DFT results

At the HSE06+D3 level, In$_{4}$Ga$_{2}$Se$_{5}$S (P3m1, #156) (6 GPa) shows a volume of 23.8 Å^3/atom.
At the vdW-DF-C09 level, zircon-type scandium vanadate (+1.5% equibiaxial strain in (110)) shows a calculated E$_{g}$^dir of 2.619 eV. In the lab, unstrained ScVO4 (I41/amd) shows an optical gap of 3.49 eV (77 K, lowest band of the luminescence excitation spectrum).